Simulation summary

Crystal	Symmetry	System	Theory	Remark	Result	experiment
TaZrC2(100) surface	P4/nmm, no. 129	8.0-Å-thick slab	vdW-DF-cx	-	workfunction 3.28 eV	-
Cu3Ni4(100) surface	I4/mmm, no. 139	3.7-Å-thick slab	HSE12s	-	total magnetic moment per atom 0.57 Bohr magnetons per atom	-
wolframite-type magnesium molybdate(001) surface	-	7.3-Å-thick slab	DFT-r2SCAN	-	calculated bandgap energy 2.86 eV	MgMoO4 (C2/m): optical gap 4.97 eV (the energy at which the edge's Urbach tails converge, from 100 to 500 K, by optical absorption, on a single crystal)
ZnCd2PbSe4(010) surface	Cm, no. 8	10.6-Å-thick slab	HSEsol	-	VBM depth below vacuum 5.53 eV	-
La3PSe2	C2/m, no. 12	-	DFT-r2SCAN	-	average volume per atom 28.3 Å3/atom	-
GaHg2AgSe4	Ama2, no. 40	-	DFT-r2SCAN	-	formation energy from the elements -0.38 eV atom⁻¹	-
wurtzstannite HgCu2GeS4	-	Ge-site In, 1 out of 4	r²SCAN+SOC	-	substitution energy -0.39 eV	-
BiTe2Br4	P-1, no. 2	-	r²SCAN+D3(BJ)	-	average volume per atom 35.5 Å3/atom	-
K2NiF4-type Ca2SiO4	I4/mmm	Sn substituting for Si, 1 in 9	AM05	-	calculated width of the largest electronic gap close to EF 4.341 eV; calculated gap between the highest occupied and lowest unoccupied levels 4.341 eV	-
Sn3Cu2Au(10-10) surface	P-3m1, no. 164	10.9-Å-thick slab	HSE12s	-	density of states N(E) averaged over approximately EF ± 0.2 eV 0.376 states/eV per atom	-
BaZn2Sb2	P-3m1	-	DFT-r2SCAN	-	average volume per atom 29.1 Å3/atom	-
Ru3V(10-10) surface	P6_3/mmc, no. 194	4.7-Å-thick slab	HISS	doubtful: it includes the strain energy of another functional's geometry	γ_surf 2.64 J m-2	-
ordered Cs0.75Rb0.25ScS2	R3m, no. 160	-	DFT-PBEsol	-	ΘD (elastic) 310.2 K	-
Al2Co3W(101) surface	P4/mmm, no. 123	10.5-Å-thick slab	DFT-PBEsol	-	calculated bandgap energy 0.00 eV	-
Ba4BiSe2	I41/amd	neutral Bi interstitial, 28-atom cell, from the pure elements	BEEF-vdW	doubtful: it includes the strain energy of another functional's geometry	energy of formation -1.33 eV	-
Ir2YB2(010) surface	Fddd, no. 70	9.2-Å-thick slab	mTASK	-	workfunction 4.08 eV	-
Nb2Pt3	Immm	-	DFT-r2SCAN	-	average volume per atom 16.1 Å3/atom	-
Pt3Rh(100) surface	I4/mmm, no. 139	3.9-Å-thick slab	WC	doubtful	density of states N(E) averaged over approximately EF ± 0.2 eV 1.530 states/eV per atom	-
Ga2PtY3Mg3	P31m, no. 157	neutral vacancy on the Y sublattice, 27 atoms per supercell, pure elements as reference	DFT-HSE06	doubtful: it includes the strain energy of another functional's geometry	energy of formation 3.79 eV	-
Pd4Mo4VTi3	I4mm, no. 107	-	DFT-PBEsol	-	bulk elastic modulus 207 GPa	-
Ga2Ge2O7(010) surface	C2/m, no. 12	12.8-Å-thick slab	HSE12	-	calculated smallest direct gap 5.157 eV	-
IrPt2CuAl8	C222	-	r²SCAN+SOC	-	density of states N(E) averaged over approximately EF ± 0.4 eV 0.387 states/eV per atom	-
YClBr2	C2/m, no. 12	nanosheet, 3L	r²SCAN+D3(BJ)	-	calculated bandgap energy 4.41 eV	-
ordered TaAs0.4P0.6	P-6m2, no. 187	As-site Si, 1 out of 6	rev-vdW-DF2	doubtful	density of states N(E) averaged over approximately EF ± 0.4 eV 0.341 states/eV per atom	-
Co8Ir4AlTaTi2	Fmm2, no. 42	-	DFT-r2SCAN	-	total magnetic moment per atom 0.61 Bohr magnetons per atom	-
KCaClBr2	Cmcm	Rb substituting for K, 1 in 6	DD-PBE0	-	calculated width of the largest electronic gap close to EF 7.487 eV; calculated gap between the highest occupied and lowest unoccupied levels 7.487 eV	-
ordered Cd0.5Hg0.5Se0.5Te0.5(110) surface	Pmc2_1, no. 26	7.7-Å-thick slab	DFT-HSE06	-	γ_surf 0.16 J m-2	-
ZnHg2S3(100) surface	Cmc2_1, no. 36	6.0-Å-thick slab	DFT-PBEsol	-	E_vac − E_CBM 4.28 eV	-
CdK2GeSe2S2	C2, no. 5	-	DFT-PBEsol	-	average volume per atom 25.3 Å3/atom	-
ReAcMgO6(11-20) surface	P312, no. 149	7.9-Å-thick slab	DFT-r2SCAN	-	calculated bandgap energy 1.39 eV	-
Al2PAs	R-3m	(11-20) surface, 5.4 Å film	SCAN+rVV10	-	density of states N(E) averaged over approximately EF ± 0.2 eV 0.266 states/eV per atom	-
AuSr2Sb(110) surface	Fm-3m, no. 225	8.2-Å-thick slab	DFT-HSE06	-	calculated bandgap energy 0.33 eV	-